Computed values

Ti3Co3Ge2Si (space group P-62m), (0001) biaxial strain, ε = -1%; LDA; net magnetization: 0.00 μB per atom
cubic double perovskite La2MnCoO6; r2SCAN; net magnetization: 0.60 μB per atom; vs lab value: La2MnCoO6 (P21/c): saturation moment per atom 0.568 μB (powder, 5 K, vibrating-sample magnetometry at 5 T)
iron platinum (space group Pm-3m); PW91 (remark: not the ground state); net magnetization: 1.70 μB per atom; vs lab value: FePt (P4/mmm): saturation moment per atom 1.7 μB (magnetization)
MnZnO2 (space group P3m1), opposite spins on successive (0001) layers; PBEsol; net magnetization: 0.00 μB per atom
eskolaite (chromia), (10-10) biaxial strain, ε = +2%; HSE06; net magnetization: 0.00 μB per atom
Li2Ni3SbO8 (space group R-3m); PBEsol; net magnetization: 0.21 μB per atom
CoBr2 (space group P-3m1), spins alternating (10-11) planes; rev-vdW-DF2; net magnetization: 0.00 μB per atom
MnPdNiIn (space group F-43m); PBEsol; net magnetization: 1.05 μB per atom